{"formula": "FrAu3S2", "sg": "C2/m", "xc": "hybrid DFT (HSE06)", "theoretical band gap [eV]": 2.60}
{"formula": "Au2In2Se3S", "sg": "Pm", "xc": "r2SCAN+D3(BJ)", "theoretical band gap [eV]": 1.43}
{"formula": "ZnO", "case": "+4.5% [1-100]/[11-20] shear strain", "xc": "BLYP", "theoretical band gap [eV]": 0.92, "measured": "unstrained ZnO (P63mc): band gap = 3.2 eV (300 K)"}
{"formula": "CaAuF5", "sg": "P-1", "case": "(001) plane strained biaxially by +1%", "xc": "hybrid DFT (HSE06)", "theoretical band gap [eV]": 4.50}
{"formula": "MgGeN2", "sg": "I-42d", "case": "(110) plane strained biaxially by -1.2%", "xc": "M06-SX", "theoretical band gap [eV]": 4.53, "measured": "MgGeN2 (Pna21): band gap = 4.28 eV (film, optical transmittance)"}
{"formula": "NiAl7", "sg": "C2/m", "xc": "hybrid DFT (HSE06)", "theoretical band gap [eV]": 0.00}
{"formula": "cubic BaSi2", "case": "(001) plane strained biaxially by +1.2%", "xc": "hybrid DFT (HSE06)", "theoretical band gap [eV]": 0.35, "measured": "unstrained BaSi2 (Pnma): band gap = 1.24 eV (diffuse reflectance)"}
{"formula": "In7P2As3Sb2", "sg": "R3m", "case": "uniaxial strain ∥ [1-100]: -1.5%", "xc": "TM", "theoretical band gap [eV]": 0.00}
{"formula": "AgLiAl2Se4", "sg": "I-4", "xc": "DFT (r2SCAN)", "theoretical band gap [eV]": 2.61}
{"formula": "In2Ga2N3As", "sg": "Pmm2", "case": "+3.6% biaxial strain in the (010) plane", "xc": "DFT (LDA)", "theoretical band gap [eV]": 0.00}
{"formula": "Hg3Zn2Se2Te3", "sg": "Imm2", "xc": "HSE12s", "theoretical band gap [eV]": 0.42}
{"formula": "Zr2GeC", "sg": "R3m", "xc": "hybrid DFT (HSE06)", "theoretical band gap [eV]": 0.00}
{"formula": "ZrMo2O8", "sg": "Pmn21", "case": "+1.6% biaxial strain in the (001) plane", "xc": "B1WC", "theoretical band gap [eV]": 4.60}
{"formula": "Rb2PdTeSe", "sg": "Imm2", "xc": "DFT (LDA)", "theoretical band gap [eV]": 0.73}
{"formula": "RbAsS2", "sg": "Cc", "xc": "rev-vdW-DF2", "theoretical band gap [eV]": 1.93}
{"formula": "wurtzite HgTe", "xc": "SCAN+rVV10", "theoretical band gap [eV]": 0.00, "measured": "HgTe (phase not stated): band gap = 0.0 eV (zero-gap material)"}